First-principles data

Task: estimate the r2SCAN+D3(BJ)-ATM result for KAlGeO4 in I-4, tetragonal.
Answer: average volume per atom 16 Å^3/atom

Task: estimate the N12 result for Ga4Sb3As in P3m1, trigonal.
Answer: average volume per atom 27 Å^3/atom

Q: What does TM give for Al2SnSe in I-42d, tetragonal (+1% biaxial strain in the (110) plane)?
A: The average volume per atom is 27 Å^3/atom.

Task: estimate the HSE06 result for K4Pd2S3O3 in Cm, monoclinic.
Answer: average volume per atom 19 Å^3/atom

Task: estimate the r2SCAN+rVV10 result for IrSb2 in Fm-3m.
Answer: average volume per atom 22 Å^3/atom

Q: What does r2SCAN+D3(BJ)-ATM give for ZrTa2PdZn2 in I4mm, tetragonal?
A: The average volume per atom is 17 Å^3/atom.

Q: What does PBEsol give for Ta4CuAu2 in Cmmm, orthorhombic?
A: The average volume per atom is 17 Å^3/atom.

Task: estimate the SevenNet-l3i5 (machine-learned potential) result for PrPdSn in P-62m.
Answer: average volume per atom 24 Å^3/atom
In experiments on PrPdSn (Pnma), the volume is 23.26 Å³/atom (diffraction).

Q: What does SCAN give for TiNbC in R3m?
A: The average volume per atom is 14 Å^3/atom.

Q: What does PBEsol give for lithium peroxide (LiO) in C2/m, monoclinic?
A: The average volume per atom is 9 Å^3/atom.
Experimentally, LiO (P63/mmc) has a volume of 8.47 Å³/atom (diffraction).

Task: estimate the MACE-MPA-0 (machine-learned potential) result for Ca3PdAl3Ge2 in P-62m, hexagonal.
Answer: average volume per atom 21 Å^3/atom

Q: What does OFR2 give for GaAg3 in Pm-3m, cubic?
A: The average volume per atom is 16 Å^3/atom.

Task: estimate the r2SCAN result for Pd2Cu2InSn in I4mm, tetragonal (+0.8% biaxial strain in the (110) plane).
Answer: average volume per atom 17 Å^3/atom

Q: What does r2SCAN give for LaYCuZn in P4mm?
A: The average volume per atom is 23 Å^3/atom.

Q: What does LDA give for In3Ga2AsSb4 in R3m (-2.25% uniaxial strain along [0001])?
A: The average volume per atom is 30 Å^3/atom.

Q: What does PBEsol give for CuPt-ordered Ga2SbAs (1 + 1 superlattice)?
A: The average volume per atom is 26 Å^3/atom.

Q: What does r2SCAN+SOC give for ZrNb2C in Cmmm, orthorhombic?
A: The average volume per atom is 16 Å^3/atom.

Task: estimate the GFN1-xTB (tight binding) result for Mo3SSe4Te in Cm, monoclinic (-3.6% biaxial strain in the (100) plane) (remark: doubtful: it relaxed to a cell whose proportions differ from the given one's by over 8%).
Answer: average volume per atom 19 Å^3/atom

Task: estimate the MS0 result for Zr2RhGe in P2_1/m, monoclinic.
Answer: average volume per atom 19 Å^3/atom

Q: What does HSE06 give for Ti4MgCd in Cmmm, orthorhombic?
A: The average volume per atom is 18 Å^3/atom.

Q: What does HSE06+D3(BJ) give for MoSnS2Se2 in P-6m2?
A: The average volume per atom is 20 Å^3/atom.

Q: What does PET-OMat-S (machine-learned potential) give for Ti3NbRu4 in P4/mmm, tetragonal?
A: The average volume per atom is 15 Å^3/atom.

Q: What does GFN1-xTB (tight binding) give for Ga3AlP3As in Amm2, orthorhombic?
A: The average volume per atom is 22 Å^3/atom.

Task: estimate the rev-vdW-DF2 result for CdHg2ZnS4 in Cm.
Answer: average volume per atom 25 Å^3/atom

Q: What does BEEF-vdW give for indium (In) in R-3m, rhombohedral?
A: The average volume per atom is 37 Å^3/atom.
In experiments on In (I4/mmm), the volume is 26.02 Å³/atom (diffraction).

Q: What does r2SCAN give for TlInRuH6 in P312, trigonal?
A: The average volume per atom is 13 Å^3/atom.

Q: What does rev-vdW-DF2 give for tellurobismuthite (bismuth(III) telluride) (-3% uniaxial strain along [11-20])?
A: The average volume per atom is 36 Å^3/atom.
When unstrained Bi2Te3 (R-3m) is measured, the volume is 33.87 Å³/atom (diffraction).

Q: What does PET-OMat-S (machine-learned potential) give for La2AgAu3Si4 in C222?
A: The average volume per atom is 20 Å^3/atom.

Task: estimate the r2SCAN result for Ge3P4 in P-43m, cubic.
Answer: average volume per atom 20 Å^3/atom

Q: What does r2SCAN+SOC give for Ba5In in P4/mmm, tetragonal (+1.2% biaxial strain in the (100) plane)?
A: The average volume per atom is 59 Å^3/atom.

Q: What does vdW-DF3-opt2 give for CsYMgSe3 in Cmcm, orthorhombic?
A: The average volume per atom is 31 Å^3/atom.

Task: estimate the N12 result for IrIn2 in I4/mcm, tetragonal.
Answer: average volume per atom 20 Å^3/atom